lithium nickel tin oxide Li₄Ni₃SnO₈ in C2/m | r2SCAN+U | V/N 9.1 Å³/atom
rubidium potassium lutetium bromide RbK₂LuBr₆ in P2₁ | r2SCAN+rVV10 | calculated VBM–CBM gap 5.27 eV
cesium lead fluoride Cs₂PbF₆ in P3̄m1 | r2SCAN with spin-orbit coupling | r²SCAN spin-splitting energy ΔE at the VBM 0.000 meV | r2SCAN Rashba coefficient α_R at the valence band maximum 0.00 eV Å | conduction-band-edge spin splitting calculated with r²SCAN 0.000 meV | Rashba coupling strength α_R at the bottom of the conduction band in r2SCAN 0.00 eV Å | ΔE_valley (VBM, r2SCAN) 0.000 meV
barium copper zinc arsenide Ba₃Cu₂ZnAs₃ in P6̄2m | PBE | total magnetic moment per atom 0.11 Bohr magnetons per atom
Rb₂TcNCl₅ in I4/mmm | r2SCAN+rVV10 | max. atomic moment 1.12 μB | magnetisation μ_0M 0.00 T | energy of the lowest non-ferromagnetic order relative to the ferromagnetic state -6 meV per magnetic atom
Ni3Fe2TiO8 in R-3m | HSE06 | HSE06 band gap 2.70 eV
thorium vanadium oxide ThV₂O₇ in P6₃/mmc | r2SCAN+U | calculated VBM–CBM gap 3.45 eV
Be₅BCN₃ in P6̄m2 | HSE06 | V/N 6.8 Å³/atom
Gd-Zn-Tl compound GdZnTl in P6₃/mmc | r2SCAN | E_form -0.39 eV/atom
indium aluminum oxide InAl₃O₆ in R32 | PBE | total magnetic moment per atom 0.00 Bohr magnetons per atom
lithium ruthenium oxide Li₃RuO₄ in P2/c | r2SCAN | D_calc 4.35 g/cc | cohesive energy of the solid 4.61 eV/atom
ScMgIn in P3m1, compare: mixture | PBEsol against the same mixture | PBEsol decomposition energy ΔE_decomp (compound minus competing-phase mixture) 38 meV per atom
zinc molybdenum nitride Zn₃MoN₄ in I4̄2m | r2SCAN+rVV10 | V/N 11.9 Å³/atom; vs experiment: Zn3MoN4 (Pmn21): volume = 12.33 Å³/atom (295 K, diffraction)
cubic double perovskite Cs₂AgCrBr₆ | r2SCAN+U | compression modulus 28 GPa
trigonal Cs₃Sb₂Cl₉ in P321 | PBE | calculated VBM–CBM gap 2.44 eV; vs experiment: optical gap = 2.86 eV (single crystal, 295 K, UV-vis absorption edge)
Na4(O2)3 in I-4m2 | r2SCAN | D_calc 2.39 g/cc | energy above the convex hull of competing phases 36 meV per atom | cohesive energy of the solid 3.09 eV/atom | D(E_F) 0.56 per eV per atom
beryllium antimonide BeSb₂ in P3̄m1 | r2SCAN | D_calc 5.35 g/cc | cohesive energy of the solid 2.87 eV/atom | D(E_F) 0.161 per eV per atom
4H-BaSrMn₂O₆ | r2SCAN+U | max. atomic moment 2.54 μB | magnetisation μ_0M 0.00 T | energy of the lowest non-ferromagnetic order relative to the ferromagnetic state -60 meV per magnetic atom
manganese copper beryllium arsenide MnCu₂BeAs in P4/nmm | r2SCAN+rVV10 | calculated VBM–CBM gap 0.00 eV
Cs₂BeSiO₄ in C2 | HSE06 | calculated smallest direct gap 6.37 eV
Be₄OF₆ in P6₃mc | DD-r2SCANH | calculated VBM–CBM gap 14.55 eV
Fe-Mo-Ga compound Fe₂MoGa in Fm3̄m | r2SCAN | max. atomic moment 2.43 μB | magnetisation μ_0M 0.00 T | absolute spin polarisation at the Fermi level 0.0 % | energy of the lowest non-ferromagnetic order relative to the ferromagnetic state -281 meV per magnetic atom
tantalum osmium boride Ta₃OsB₃ in Cmcm | PBE | V/N 11.9 Å³/atom
magnesium manganese chloride MgMnCl₄ in P2/m | r2SCAN+rVV10 | E_form -1.95 eV/atom